First-principles data

WCd<sub>2</sub>MgO<sub>6</sub> (R3), at 2.5 GPa by OFR2 (remark: doubtful) → volume 11 A^3/atom
BiCu<sub>3</sub>S<sub>4</sub> (P-43m) by PET-OMAD-S (machine-learned potential) → volume 20 A^3/atom
Al<sub>2</sub>InNSb<sub>2</sub> (Cm) by HISS → volume 23 A^3/atom
ScAlN2 (C2/m) by MS1 → volume 12 A^3/atom
Pd<sub>2</sub>Ni<sub>3</sub>Co (P3m1) by MACE-MPA-0 (machine-learned potential) → volume 13 A^3/atom
PbCaTe<sub>2</sub> (R-3m) by PET-OMat-S (machine-learned potential) → volume 34 A^3/atom
GeSnSSe (Cm) by DFT-HSE06 (remark: doubtful: it relaxed to a cell whose proportions differ from the given one's by over 8%) → volume 25 A^3/atom
BiSb<sub>3</sub>Te<sub>6</sub> (Cm) by MACE-MPA-0+D3(BJ) (machine-learned potential) → volume 33 A^3/atom
alpha-diplatinum silicide, +2.4% biaxial strain in the (100) plane by BLYP → volume 17 A^3/atom; vs measured: unstrained Pt2Si (I4/mmm): volume 15.49 Å³/atom (diffraction)
double perovskite barium lutetium tantalate by DFT (LDA) → volume 14 A^3/atom
PbCd3Se3Te (Pmm2), +3% biaxial strain in the (010) plane by DFT-r2SCAN → volume 34 A^3/atom
ordered Cd<sub>0.75</sub>Hg<sub>0.25</sub>SbAs (R3m), +3% biaxial strain in the (0001) plane by DFT-HSE06 → volume 27 A^3/atom
InSiO<sub>3</sub> (P-31m) by DFT (LDA) → volume 13 A^3/atom
Zr<sub>2</sub>Ge (P4/nmm) by DFT-PBEsol → volume 20 A^3/atom
L12 CuPt<sub>3</sub> by EAM (force field) → volume 14 A^3/atom
ellisite (Tl<sub>3</sub>AsS<sub>3</sub>) by PET-OMat-S (machine-learned potential) → volume 29 A^3/atom; vs measured: volume 26.41 Å³/atom (diffraction)